First-principles data

hybrid DFT (HSE06) run on Cu₃AsS₄ (P4̄3m, No. 215), +1.6% biaxial strain in the (001) plane finished: mean atomic volume = 19 Å³ per atom [measured: unstrained Cu3AsS4 (Pmn21): volume = 18.37 Å³/atom (diffraction)]
r2SCAN+D3(BJ)+SOC run on CaCd₃Al (I4mm, No. 107), at 2 GPa finished: D(E) averaged from about 0.2 eV below to about 0.2 eV above E_F = 0.438 states/eV per atom
MACE-MPA-0 (machine-learned potential) run on CuHg₂InTe₄ (Cm, No. 8), +3.6% biaxial strain in the (010) plane (remark: without LO-TO splitting) finished: highest optical phonon frequency at Γ = 145 1/cm
DFT (PBEsol) run on BSi₂As (I4̄2d, No. 122), +0.5% biaxial strain in the (100) plane finished: strain energy = 0.532 meV/atom, mean biaxial stress (tension positive) = 1.049 GPa
DFT (PBEsol) run on Nb₃AlC (Pm3̄m, No. 221) finished: mean atomic volume = 15 Å³ per atom
HSE12s run on NbMnRuIr (F4̄3m, No. 216), +1% biaxial strain in the (111) plane finished: mean atomic volume = 15 Å³ per atom
hybrid DFT (HSE06) run on RbTlI2 (R3m) finished: theoretical smallest valence-to-conduction band gap at the same k-point = 3.685 eV
r2SCAN+rVV10 run on GaSbS₂ (P2/c, No. 13) (remark: doubtful: it includes the strain energy of another functional's geometry) finished: enthalpy of formation = -0.5 eV atom⁻¹
PET-OMat-S (machine-learned potential) run on Ni₅SiAs (P4/mmm, No. 123) finished: bulk modulus B = 182 GPa
DFT (PBEsol) run on Na₂ThPbSeS₃ (Pm, No. 6) (remark: doubtful) finished: harmonic average of the effective mass of holes over crystal directions = 0.807 m0
DFT (PBEsol) run on Al₂In (C2/m, No. 12) finished: mean atomic volume = 20 Å³ per atom
PET-MAD-S 1.6 (machine-learned potential) run on RbCdAs (P4/nmm) finished: lowest zone-center optical phonon frequency (negative if imaginary) = 64.99 1/cm, lattice thermal conductivity (κ_xx + κ_yy + κ_zz)/3 at 300 K = 1.641 W m-1 K-1, lattice thermal conductivity perpendicular to the c axis at 300 K = 2.067 W m-1 K-1, κ_ph ∥ c at 300 K = 0.788 W m-1 K-1, κ_l,avg (300 K, no isotope scattering) = 1.645 W m-1 K-1
LMBJ run on CaY₂SnO₆ (R3, No. 146) finished: electron effective mass = 0.74 m0
DFT (r2SCAN) run on B3N2As (P3m1), at 6 GPa finished: mean atomic volume = 8 Å³ per atom
rVV10 run on SrPbZn₂O₂S₂ (P3m1, No. 156) finished: elastic stiffness coefficient c33 = 96.13 GPa, elastic stiffness coefficient c44 = 28.98 GPa, Hill-averaged Poisson ratio = 0.314
PBEsol+D3(BJ) run on LN-type ZnSnO₃, +1.5% uniaxial strain along [0001] finished: mean atomic volume = 11 Å³ per atom